Calculated properties

Q: What does DFT (PBEsol) give for Be<sub>2</sub>Cd<sub>3</sub>S<sub>4</sub>Te (I-4m2)?
A: The calculated direct gap E<sub>g</sub>,dir is 0.778 eV.

Task: estimate the PBE0@PBE result for tetragonal BaSrHf2O6 (P4/mmm).
Answer: calculated direct gap E<sub>g</sub>,dir 6.240 eV

Q: What does DFT (PBE) give for YGaN<sub>2</sub> (P-4m2) (on the lattice of InGaN2)?
A: The average distance from each atom to its closest neighbor is 2.032 Å and the Y-site bond length averaged over the 4 nearest neighbours is 2.184 Å.

Task: estimate the DFT (PBE) result for HfSi<sub>5</sub>N<sub>8</sub> (I-4).
Answer: volume per atom 11 Å^3/atom

Q: What does PW91 give for a freestanding sheet of AgGaSSe (on the lattice of InGaSSe)?
A: The mean density of states in a window of roughly ±0.2 eV centred on E<sub>F</sub> is 0.743 states/eV per atom.

Q: What does r2SCAN+SOC give for Ba<sub>2</sub>HfPbO<sub>6</sub> (P4/mmm) (+1.2% uniaxial strain along [001]) (remark: doubtful)?
A: The directionally averaged hole effective mass (harmonic mean) is 0.558 m_0.

Task: estimate the HSE06 hybrid DFT result for a freestanding sheet of PbSe.
Answer: electron affinity 3.1 eV

Task: estimate the DFT (PBEsol) result for Zr5Nb3 (Pm) (on the lattice of Ti5Nb3).
Answer: mean density of states in a window of roughly ±0.2 eV centred on E<sub>F</sub> 0.989 states/eV per atom

Q: What does PBE+D3(BJ) give for NaGe<sub>2</sub> (P-3m1)?
A: The volume per atom is 23 Å^3/atom.

Q: What does DFT (PBE) give for NaPt3Al (P6/mmm)?
A: The volume per atom is 18 Å^3/atom.

Task: estimate the DFT (PBEsol) result for Mg<sub>2</sub>ZnO<sub>3</sub> (C2/m).
Answer: directionally averaged hole effective mass (harmonic mean) 1.425 m_0

Q: What does PET-MAD-S 1.6 (machine-learned potential) give for Ga<sub>2</sub>Al<sub>2</sub>N<sub>3</sub>P (Pm)?
A: The minimum optical phonon frequency ω<sub>min</sub> at the Γ point (imaginary modes negative) is 125.2 1/cm.

Task: estimate the DFT (PBEsol) result for AlGa<sub>2</sub>P<sub>3</sub> (Imm2) (at 8 GPa).
Answer: shear modulus (VRH average) 50.85 GPa, Hill-averaged Young's modulus 133.4 GPa, Poisson's ratio (Voigt–Reuss–Hill average) 0.312, v<sub>L</sub> (polycrystal) 6.966 km/s and polycrystalline shear wave velocity 3.639 km/s

Task: estimate the SevenNet-l3i5 (machine-learned potential) result for ZrTiS<sub>4</sub> (P2<sub>1</sub>/m).
Answer: volume per atom 19 Å^3/atom

Task: estimate the r2SCAN+rVV10 result for Pd<sub>6</sub>GeSi<sub>2</sub> (P-62m) (remark: doubtful: it includes the strain energy of another functional's geometry).
Answer: formation energy -0.6 eV per atom

Task: estimate the r2SCAN meta-GGA result for Na<sub>5</sub>Cl<sub>4</sub>Br (I4/mmm).
Answer: volume per atom 23 Å^3/atom

Q: What does DFT (PBEsol) give for Al3GaTe4 (I422)?
A: The volume per atom is 26 Å^3/atom.

Q: What does r2SCAN meta-GGA give for Ti<sub>2</sub>Ni<sub>2</sub>GeSi (P2<sub>1</sub>/m)?
A: The shortest Ni–X distance (X in the first shell) is 2.285 Å and the d<sub>max</sub> from Ni to its first coordination shell is 2.987 Å.

Task: estimate the DFT (PBEsol) result for AgAu<sub>3</sub>O<sub>2</sub> (R-3m).
Answer: calculated direct gap E<sub>g</sub>,dir 1.070 eV

Task: estimate the DFT (PBE) result for rock-salt TaC (Fm-3m).
Answer: mean density of states in a window of roughly ±0.2 eV centred on E<sub>F</sub> 0.321 states/eV per atom, mean Fermi speed 9.444 10⁵ m/s, shear modulus (VRH average) 218.5 GPa, Hill-averaged Young's modulus 535.7 GPa, C<sub>11</sub> 727.5 GPa and C<sub>12</sub> 125.3 GPa
In the lab, it shows a shear modulus of 220 GPa (B1, 300 K), a Young's modulus of 560 GPa, a C11 of 595 GPa (B1, single crystal, ultrasonics) and a C12 of 150 GPa (B1, single crystal, neutron data).

Task: estimate the DFT (PBEsol) result for CaLa<sub>2</sub>TiO<sub>6</sub> (P2<sub>1</sub>/c) (+0.75% uniaxial strain along [010]).
Answer: length of lattice vector a 5.620 Å, unit-cell parameter b 5.897 Å, lattice constant c 9.828 Å, ρ 5.732 g cm⁻³, average distance from each atom to its closest neighbor 2.081 Å and shortest La–X distance (X in the first shell) 2.358 Å

Q: What does PBE+D3(BJ) give for VW<sub>2</sub>NbS<sub>8</sub> (Pmm2)?
A: The volume per atom is 18 Å^3/atom.

Task: estimate the PET-OMat-S (machine-learned potential) result for Ga<sub>5</sub>AlP<sub>5</sub>Sb (P3m1).
Answer: C<sub>44</sub> 35.83 GPa

Q: What does DFT (PBE) give for fluorite-type PtAl2 (Fm-3m)?
A: The C<sub>44</sub> is 44.88 GPa.

Q: What does DFT (PBEsol) give for ZrTiSi<sub>2</sub> (Pmc2<sub>1</sub>)?
A: The mean density of states in a window of roughly ±0.2 eV centred on E<sub>F</sub> is 0.293 states/eV per atom.

Task: estimate the Tersoff (force field) result for SiGe (P63/mmc) (-1.2% uniaxial strain along [11-20]).
Answer: minimum optical phonon frequency ω<sub>min</sub> at the Γ point (imaginary modes negative) 76.76 1/cm

Q: What does PBE+U give for SrMn<sub>2</sub>B<sub>2</sub>O<sub>7</sub> (R32)?
A: The length of lattice vector a is 5.116 Å and the lattice constant c is 25.36 Å.

Task: estimate the PW91 result for Ti<sub>2</sub>PtAl<sub>5</sub> (P2) (on the lattice of Ti2NiAl5).
Answer: mean density of states in a window of roughly ±0.2 eV centred on E<sub>F</sub> 0.560 states/eV per atom

Task: estimate the WC result for Cd2Zn3S3Se2 (R3m) (+1.6% biaxial strain in the (0001) plane, other dimensions held).
Answer: directionally averaged hole effective mass (harmonic mean) 0.325 m_0

Q: What does r2SCAN meta-GGA give for FeGa<sub>2</sub>Se<sub>4</sub> (I-42m)?
A: The net magnetization is 0.0 μB per atom.

Q: What does PBE+U give for Sr2CoSbO6 (C2/m)?
A: The net magnetization is 0.0 μB per atom.

Q: What does DFT (PBEsol) give for 3R-CaSi2 (R-3m) (+2.4% biaxial strain in the (0001) plane)?
A: The length of lattice vector a is 3.901 Å, the lattice constant c is 15.52 Å, the ρ is 2.344 g cm⁻³, the average distance from each atom to its closest neighbor is 2.654 Å, the shortest Si–X distance (X in the first shell) is 2.448 Å and the d<sub>max</sub> from Si to its first coordination shell is 2.448 Å.
In the lab, unstrained CaSi2 (3-layer polytype, R-3m) shows a = 3.825, c = 15.882 Å (powder X-ray diffraction). In the lab, unstrained CaSi2 (C12, R-3m) shows a density of 2.5 g/cm³.